{"compound": "HoNbO4", "space_group": "C2/c", "method": "a learned potential, quasi-harmonic to first order, on a structure that the potential relaxed and DFT didn't", "mean linear thermal expansivity at 300 K calculated with a machine-learned force field (MLFF) [×10⁻⁶ K⁻¹]": 7.9, "average coefficient of linear thermal expansion between 300 and 1000 K from a machine-learned interatomic potential [×10⁻⁶ K⁻¹]": 9.1, "average Grüneisen parameter at 300 K from a machine-learning potential": 1.44, "(∂P/∂T)_V at 300 K from a machine-learned interatomic potential [MPa/K]": 3.74}
{"compound": "orthorhombic CaHfRu₆B₄", "space_group": "Pmmm", "method": "r²SCAN", "mean atomic volume [Å³/atom]": 13}
{"compound": "CsScP2O7", "space_group": "R3m", "method": "HSE", "calculated smallest valence-to-conduction band separation at the same k-point [eV]": 6.29}
{"compound": "Li3CuUO5", "space_group": "Cm", "method": "r²SCAN", "theoretical density [g/cc]": 6.54, "ΔE vs. competing phases [meV atom⁻¹]": 71, "E_coh per atom [eV atom⁻¹]": 5.21}
{"compound": "wurtzite manganous oxide", "space_group": "P6₃mc", "method": "r²SCAN+U", "polar well depth [meV atom⁻¹]": 14.5, "energy barrier for polarization reversal [meV atom⁻¹]": 30.2}
{"compound": "YCl2", "space_group": "C2/m", "method": "r²SCAN+D4", "calculated energy band gap [eV]": 0.0}
{"compound": "orthorhombic Dy₃GaO₆", "space_group": "Cmc2₁", "method": "r²SCAN", "mean atomic volume [Å³/atom]": 13, "expt.": "volume = 13.43 Å³/atom (diffraction)"}
{"compound": "triclinic LiMoS₂", "space_group": "P1̄", "method": "the Wannier-Mott model (on r²SCAN's masses and permittivity)", "Wannier-Mott exciton radius [Å]": 8.5, "exciton binding energy in the hydrogenic Wannier model [eV]": 0.077}
{"compound": "orthorhombic NaAs", "space_group": "P2₁2₁2₁", "method": "r²SCAN, of the electrons alone, at long wavelengths", "refractive index": 2.898, "linear birefringence": 0.548}
{"compound": "tetragonal NaCuTe₂", "space_group": "P4/nmm", "method": "r²SCAN+rVV10", "lowest principal plasma energy [eV]": 0.92, "total solar absorptance of a smooth, flat surface [%]": 42, "plasmonic quality factor −ε1/ε2 at 633 nm": 1.94, "reflectance R at λ = 633 nm [%]": 63}
{"compound": "tetragonal KNi₂As₂", "space_group": "I4/mmm", "method": "r²SCAN", "enthalpy of formation [eV atom⁻¹]": -0.4}
{"compound": "cubic Y₄SbTe₃", "space_group": "Pm3̄m", "method": "r²SCAN", "mean atomic volume [Å³/atom]": 29}
{"compound": "cubic ScNi₂In", "space_group": "Fm3̄m", "method": "GGA-PBEsol", "smallest principal value of the phonon-limited resistivity tensor at 300 K [micro-ohm cm]": 14.06, "ratio of the largest to the smallest principal resistivity": 1.00, "square-wire resistivity ρ (w = 8 nm, T = 300 K) [micro-ohm cm]": 20.9}
{"compound": "tetragonal KSrTa₂O₆", "space_group": "P4/mmm", "method": "r²SCAN", "total magnetic moment per atom [μ_B/atom]": 0.0}
{"compound": "cubic RuCuBe₂", "space_group": "Fm3̄m", "method": "PBEsol with the coupling to phonons", "electronic heat capacity coefficient γel [mJ/(mol K²)]": 2.84}
{"compound": "MgB4O7", "space_group": "R-3", "method": "r²SCAN+rVV10", "mean atomic volume [Å³/atom]": 9}
{"compound": "trigonal BaSr₄CaO₆", "space_group": "P3m1", "method": "a calculation of effective masses (r²SCAN on HSE06's structure, without spin-orbit coupling)", "⟨mh*⟩ (r²SCAN) [m_e]": 2.48, "electron density-of-states effective mass [m_e]": 1.98, "effective electron mass mn* in the direction of lowest mass [m_e]": 0.56, "electron effective mass in the heaviest direction [m_e]": 6.33, "energy of the next band above the CBM at the same k-point, relative to the CBM [eV]": 0.99, "hole density-of-states effective mass [m_e]": 3.54}
{"compound": "Tl5BiGe2I12", "space_group": "R3", "method": "optB86b-vdW", "calculated energy band gap [eV]": 1.8}
{"compound": "triclinic Si₃Cl₄F₆", "space_group": "P1̄", "method": "r²SCAN+rVV10 with independent particles and HSE06's gap, at long wavelengths", "long-wavelength birefringence in the independent-particle approximation": 0.118, "independent-particle refractive index in the long-wavelength limit": 1.57}
{"compound": "SrYTl2", "space_group": "Fm-3m", "method": "isotropic Eliashberg theory in PBEsol", "isotropic Migdal–Eliashberg critical temperature [K]": 0.6}
{"compound": "tetragonal LiAgI₂", "space_group": "I4̄2d", "method": "r²SCAN+rVV10", "mean atomic volume [Å³/atom]": 33}
{"compound": "orthorhombic caesium nitrite", "space_group": "Amm2", "method": "DD-r²SCANH with spin-orbit coupling", "smallest vertical gap relative to the band gap Eg, both from DD-r2SCANH [eV]": 0.51}
{"compound": "monoclinic CaHf₂S₄", "space_group": "P2/m", "system": "wavelength: 633, thickness: 10", "method": "GGA-PBEsol", "CIE 1976 colour parameter b*": -21, "C* (CIE L*C*h)": 21, "total solar absorptance of a smooth, flat surface [%]": 56, "visible light transmittance of a film 10 nm thick [%]": 71, "bandwidth of hyperbolic dispersion [eV]": 0.95, "difference in %R between polarizations (λ = 633 nm) [points]": 25}
{"compound": "monoclinic CaP₅", "space_group": "P2₁/m", "method": "r²SCAN", "theoretical density [g/cc]": 2.55, "E_coh per atom [eV atom⁻¹]": 3.57, "DOS(EF) [per eV per atom]": 0.241}
{"compound": "o-silicon diphosphide", "space_group": "Pnma", "method": "r²SCAN with independent particles and HSE06's gap, where absorption reaches 1 per μm", "absorption onset (α = 1 μm⁻¹) [eV]": 2.36}
{"compound": "orthorhombic ordered Rb₀.₅Na₀.₅MgF₃", "space_group": "Pmc2₁", "method": "r²SCAN, of the electrons alone, at long wavelengths", "refractive index": 1.418, "linear birefringence": 0.005}
{"compound": "tetragonal PaPtP", "space_group": "I4₁md", "method": "r²SCAN", "theoretical density [g/cc]": 13.24, "E_coh per atom [eV atom⁻¹]": 6.34, "DOS(EF) [per eV per atom]": 0.482}
{"compound": "PbZrF8", "space_group": "P-4", "system": "temperature: 300", "method": "PET-MAD, anharmonic (SCPH), static frequency at 300 K, on a structure that the potential relaxed and DFT didn't", "static ω(Γ) of the lowest optical branch at T = 300 K (SCPH, MLIP) [cm⁻¹]": 102}
{"compound": "K4HfWP4", "space_group": "I222", "method": "r²SCAN+rVV10", "highest magnetic moment on any atom [μ_B]": 0.56, "saturation magnetic polarisation Js [T]": 0.00, "energy of the lowest non-ferromagnetic order relative to the ferromagnetic state [meV per magnetic atom]": -19.5}
{"compound": "NaCl-type zirconium monosulfide", "method": "r²SCAN+rVV10", "mean atomic volume [Å³/atom]": 18, "expt.": "ZrS (P4/nmm): volume = 19.88 Å³/atom (diffraction)"}
{"compound": "monoclinic TiSnO₄", "space_group": "Pm", "method": "r²SCAN", "calculated smallest valence-to-conduction band separation at the same k-point [eV]": 2.52}
{"compound": "tetragonal Pr₂Rh₂Cd", "space_group": "P4/mbm", "method": "r²SCAN+rVV10", "current spin polarization P (majority minus minority) [%]": 0.0, "rms Fermi velocity [10⁵ m/s]": 3.17, "minimum plasma frequency over all directions [eV]": 2.18, "resistivity scaling figure of merit ρ0 × λ [10⁻¹⁶ Ω m²]": 21.7, "product of bulk resistivity and mean free path along the most favourable axis [10⁻¹⁶ Ω m²]": 13.3, "resistivity times electron mean free path along the axis where the product is largest [10⁻¹⁶ Ω m²]": 31.6}